Computed values

[optB88-vdW+SOC] Ti₂MoCu (Fm3̄m): density of states within about 0.2 eV of the Fermi level = 0.805 states/eV per atom
[HSE06] MgCuZn₂ (I4/mmm): calculated band gap = 0.00 eV
[r2SCAN+D3(BJ)] ZrTe₂S₆ (C2/m), -1% biaxial strain in the (001) plane: lowest optical phonon at the zone centre (negative if imaginary) = -48.74 cm⁻¹
[LDA] Cs₂SiH₆ (Fm3̄m): formation energy = -0.36 eV per atom
[HSE03] CsCu4P3 (R-3m): volume = 18.8 Å³ per atom
[mBJ] CdZnSSe (P3m1), -2.4% biaxial strain in the (0001) plane: calculated smallest direct gap = 2.506 eV [measured: Cd0.5Zn0.5S0.5Se0.5 (wurtzite, P63mc): band gap 2.45 eV (film, 300 K, optical transmission)]
[PBEsol] In₅SnBiSb₂Te (P1): bulk modulus = 38 GPa
[r2SCAN] WPd₂ (Immm): density = 14.74 g/cm³, mean distance to the nearest neighbour = 2.727 Å, lattice constant a = 2.756 Å, lattice constant b = 3.946 Å, lattice constant c = 8.218 Å, mean distance from the W site to its 12 nearest neighbours = 2.760 Å
[HSE06] CuAl2-type FeGe₂: net magnetic moment = 0.72 μB per atom
[rVV10] TiHfS₃Se (P3m1): formation energy = -1.47 eV per atom
[r2SCAN] Be3ZnSeTe3 (Pm): calculated band gap = 1.95 eV
[PBEsol+SOC] 1T-PtTe₂: calculated band gap = 0.00 eV [measured: PtTe2 (layered 1T, P-3m1): band gap 0.5 eV (monolayer, scanning tunneling spectroscopy)]
[r2SCAN+D3(BJ)] BaSr₂O₃ (Cmcm): static dielectric constant = 15.9
[PBEsol] Ti6BAs2 (P-62m): lowest optical phonon at the zone centre (negative if imaginary) = 162.5 cm⁻¹
[PBEsol+D3] Al3As2Sb (P3m1): formation energy = -0.30 eV per atom
[r2SCAN] MgSe (P4₂/mnm), +0.8% biaxial strain in the (100) plane (remark: without LO-TO splitting): highest zone-center phonon frequency = 314 cm⁻¹
[HISS+SOC] ZnAu₂Al (Cm): density of states within about 0.2 eV of the Fermi level = 0.183 states/eV per atom, mean Fermi velocity = 12.41 10⁵ m/s
[r2SCAN] ordered Ga₀.₅Al₀.₅N (P4/mmm), -3% uniaxial strain along [100] (remark: without LO-TO splitting): highest zone-center phonon frequency = 658 cm⁻¹
[r2SCAN+D4] K₄H₂ClBr (P2/m) (remark: without LO-TO splitting): highest zone-center phonon frequency = 631 cm⁻¹
[r2SCAN+SOC] LaAuGa₆ (P4/mmm): volume = 19.6 Å³ per atom
[r2SCAN] BiGaO₃ (Pcca): volume = 13.9 Å³ per atom
[HSEsol] InAl₃Sb₂As₂ (Cm): calculated smallest direct gap = 0.572 eV
[PET-OMAD-S (machine-learned potential)] cubic spinel Ge₃N₄, +1% uniaxial strain along [001]: energy relative to the unstrained cell = 0.856 meV/atom, uniaxial stress, positive in tension = 2.734 GPa
[PBEsol] ordered ZnS₀.₅Te₀.₅ (R3m), +2% biaxial strain in the (10-10) plane: volume = 24.0 Å³ per atom
[LDA] SiBr₂Cl (C2/m), at 1.5 GPa: calculated band gap = 4.05 eV
[LDA] NaSe₂F₂ (C2/m): volume = 17.0 Å³ per atom
[MS-PBEl] Ta₆CuSn (Pm3̄): formation energy = 0.07 eV per atom
[sX-LDA] Li₃As (Pm3̄n): calculated smallest direct gap = 1.180 eV
[LDA] La₅Ag (P4/mmm), +2% biaxial strain in the (110) plane: density of states within about 0.2 eV of the Fermi level = 1.609 states/eV per atom
[r2SCAN] α-PbO2-type SnO2 (Pbcn): longest distance from Sn to its first shell of neighbours = 2.107 Å
[r2SCAN] La2IrNi2 (Immm): formation energy = -0.47 eV per atom
[r2SCAN] TiRhAg₂ (I4/mmm): formation energy = -0.20 eV per atom